DFT results

According to GGA-PBEsol, rhombohedral Co₃Fe₂Pt₃ in #166 has a mass density of 14.34 g/cm^3, a mean NN distance of 2.427 Å, a cell length a of 4.157 Å, a lattice parameter c of 20.29 Å and a mean Pt-site bond distance (CN = 14) of 2.710 Å. At the GGA-PBEsol level, tetragonal LMP in #112 shows a mass density of 2.982 g/cm^3, a mean NN distance of 1.686 Å, a cell length a of 4.834 Å and a lattice parameter c of 7.474 Å. As measured, LiMnPO4 (lithiophilite, Pnma) has a density of 3.5 g/cm³. At the LDA level, trigonal tungsten sulfoselenide in #164 shows a theoretical Eg (direct) of 0.857 eV. Measurements on WSeS (alloy, P63/mmc) find an optical gap of 1.77 eV (1 layer, micro-photoluminescence peak). According to r²SCAN, benitoite (BaO₉Si₃Ti) (under biaxial strain of +1% in the (10-10) plane) has a lattice parameter c of 9.906 Å, a mass density of 3.606 g/cm^3, a mean NN distance of 1.727 Å, a minimum distance from Ba to its nearest neighbors of 2.776 Å, a longest Ba–X distance (X = first-shell neighbor) of 2.804 Å and a lattice strain perpendicular to the (10-10) planes of -0.776 %. Measurements on unstrained BaO9Si3Ti (benitoite, P-6c2) find a = 6.64, c = 9.795 Å and a density of 3.65 g/cm³ (from specific gravity). At the GGA-PBE level, tetragonal CaHf₂O₆Pb in #123 (pressurized to 1.5 GPa) shows an effective mass of electrons of 0.62 m₀. At the GGA-PBEsol level, rhombohedral GaInO₃ in #161 shows a bulk elastic modulus of 176 GPa. At the GGA-PBEsol level, rhombohedral Cd₂Li₂NP in #160 (strained +1.5% in shear between [0001] and [11-20]) shows a near-Fermi-level density of states (DOS, window half-width ≈ 0.2 eV) of 0.056 states/eV per atom, a strain energy of 0.466 meV/atom and a tangential stress of 0.640 GPa. At the GGA-PBEsol level, tetragonal NiPd₂PtSi₂ in #115 (under biaxial strain of +1.5% in the (100) plane) shows a theoretical energy band gap of 0.00 eV. According to GGA-PBE, HfSiTe in P4/nmm (remark: doubtful) has a DOS at the Fermi level of 0.096 states/eV per atom. According to GGA-PBE, SnGe in P3m1 has a C44 of 23.17 GPa, a Hill-averaged Poisson ratio of 0.266, a HV (empirical estimate) of 3.750 GPa, a polycrystalline longitudinal sound velocity of 3.835 km s⁻¹, a S-wave velocity of the polycrystalline material of 2.166 km s⁻¹ and a Debye temperature from elastic constants of 230.8 K. According to GW (G₀W₀@PBE), Al3PAs2 in Imm2 (+2% uniaxial strain along [100]) has a theoretical energy band gap of 2.04 eV. According to PBEsol0, Al4InN5 in R-3m has a theoretical Eg (direct) of 5.311 eV. Experimentally, Al0.8In0.2N (alloy, P63mc) has a band gap of 4.44 eV (film, in the basal plane, 300 K, spectroscopic ellipsometry).